Calculated properties

Crystal & Symmetry & System & Theory & Remark & WF [eV] & experimental value \\
\hline
(11$\bar{2}$0)-oriented trigonal Pb$_{3}$C$_{2}$Ge surface & P3m1 & film thickness 7.8 Å & WC & - & 4.11 & - \\
(001)-oriented cubic SnC surface & Fm$\bar{3}$m & film thickness 4.7 Å & PBE+SOC & - & 4.23 & - \\
HfZrTiSe$_{6}$ & - & neutral Hf vacancy (VHf) in a sheet, periodic cell with 36 atoms & DFT-PBEsol & - & 6.01 & - \\
TiAl & - & (110) surface slab, ~10 Å thick ({100} of the parent cubic lattice), outermost Al replaced by Ge & DFT-PBE & - & 3.66 & - \\
(010)-oriented orthorhombic NbW$_{2}$Mo$_{3}$ surface & Cmm2 & film thickness 4.5 Å & DFT-PBE & - & 4.49 & - \\
(100)-oriented orthorhombic MoOS surface & Cmmm & film thickness 6.9 Å & DFT-PBE & - & 4.91 & - \\
(110)-oriented tetragonal Al$_{2}$Pd$_{3}$ surface & I4/mmm & film thickness 8.7 Å & DFT-r2SCAN & - & 4.85 & - \\
(110)-oriented orthorhombic MnCoPdNi surface & Pmm2 & film thickness 6.3 Å & DFT-r2SCAN & - & 4.64 & - \\
(100)-oriented tetragonal Hf$_{2}$Ni$_{2}$Al surface & P4/mbm & film thickness 10.5 Å & DFT (LDA) & - & 3.51 & - \\
(100)-oriented orthorhombic Ni$_{3}$Sn surface & Pmmn & film thickness 8.4 Å & DFT (LDA) & - & 4.87 & - \\
HfTiN & Cmmm & (010) surface, 15.1 Å film & DFT-PBE & - & 3.57 & - \\
Ni3Sn4 & C2/m & (001) surface, 10.2 Å film & PW91 & - & 4.33 & - \\
TaWS3Se & - & Br substituting for Se in a sheet, 16.7% Br & DFT-PBEsol & doubtful & 5.43 & - \\
rhombohedral NbSSe & R3m & freestanding sheet, thickness of 2 layers & DFT (LDA) & doubtful & 5.98 & - \\
(110)-oriented tetragonal RuNiAl$_{2}$ surface & P4/mmm & film thickness 10.5 Å & DFT-r2SCAN & - & 4.85 & - \\
NbSe2 & P63/mmc & sheet, 3 layers & r2SCAN+D3(BJ)-ATM & - & 5.74 & NbSe2 (P63/mmc): work function = 5.9 eV \\
(10$\bar{1}$0)-oriented rhombohedral Ti$_{2}$CN surface & R$\bar{3}$m & film thickness 4.3 Å & DFT-PBEsol & - & 4.02 & - \\
NbC & - & (001) surface slab, ~9 Å thick, outermost Nb replaced by Hf & DFT-PBE & - & 3.52 & - \\
(010)-oriented orthorhombic CoNiGeSi surface & Pmc2$_{1}$ & film thickness 5.8 Å & DFT-PBEsol & - & 4.38 & - \\
(100)-oriented tetragonal LaRhGe$_{3}$ surface & I4mm & film thickness 4.4 Å & DFT (LDA) & - & 4.42 & - \\
Re3Ir & I4/mmm & (100) surface, 7.7 Å film & r2SCAN+rVV10 & - & 4.97 & - \\
(010)-oriented orthorhombic IrPtGeSi surface & Pmc2$_{1}$ & film thickness 12.2 Å & r2SCAN+SOC & - & 4.87 & - \\
6R-TaS$_{2}$ & - & freestanding sheet, thickness of 4 layers & DFT-r2SCAN & doubtful & 6.05 & TaS2 (P63/mmc): work function = 5.6 eV \\
RhBi & - & (10$\bar{1}$0) surface slab, ~7 Å thick, outermost Bi replaced by Zn & RPBE & - & 4.18 & - \\